Relaxed structures from a DFT study of interstitial F in As2Se3 (P21/c)

They can include metastable forms and reference structures, such as a clean host or a free molecule. Learned potentials proposed many of the starting structures, and made any amorphous part.

A periodic cell (As24FSe36, charge +1), relaxed in r2SCAN+rVV10 with forces of up to 0.13 eV/Å left:
61
Lattice="0 9.9959 0 0.1042 0 12.0943 12.9675 0 0.0064" pbc="T T T"
As 3.53 6.418 0.012
As 12.396 6.662 0.095
As 8.135 6.856 0.106
F 3.882 7.851 1.048
Se 0.108 8.703 1.141
Se 8.951 8.856 1.182
Se 5.36 9.818 1.377
Se 1.855 1.877 1.497
Se 10.532 2.034 1.506
Se 6.242 2.019 1.599
Se 2.05 5.641 1.777
Se 10.882 5.822 1.823
Se 6.511 6.274 1.809
As 1.659 7.82 2.784
As 10.456 7.944 2.875
As 6.592 8.364 3.031
As 0.438 2.916 3.199
As 9.179 3.093 3.229
As 4.629 3.073 3.34
Se 12.822 0.826 4.247
Se 8.503 1.004 4.25
Se 4.144 0.906 4.267
Se 0.259 6.909 4.55
Se 4.802 7.388 4.454
Se 8.985 6.966 4.575
Se 1.982 3.755 4.872
Se 10.749 3.799 4.908
Se 6.271 3.909 4.879
As 2.644 1.724 5.981
As 11.327 1.72 5.957
As 6.972 1.866 5.951
As 1.679 8.159 6.132
As 10.373 8.22 6.179
As 6.03 8.382 6.295
Se 2.388 6.107 7.145
Se 10.946 6.151 7.227
Se 6.67 6.273 7.212
Se 4.047 2.942 7.574
Se 12.754 2.937 7.557
Se 8.39 3.044 7.562
Se 0.186 9.01 7.854
Se 8.897 9.104 7.904
Se 4.377 9.088 7.953
As 3.887 6.909 8.855
As 12.545 6.896 8.871
As 8.236 7.006 8.905
As 2.66 1.887 9.272
As 7.019 1.95 9.265
As 11.331 1.923 9.256
Se 2.109 3.999 10.309
Se 6.345 4.042 10.289
Se 10.792 4.06 10.254
Se 2.392 7.816 10.578
Se 11.146 7.925 10.581
Se 6.822 8.051 10.605
Se 4.239 1.048 10.923
Se 12.879 1.1 10.923
Se 8.58 1.189 10.948
As 4.797 3.149 11.906
As 0.56 3.124 12.006
As 9.266 3.247 11.962
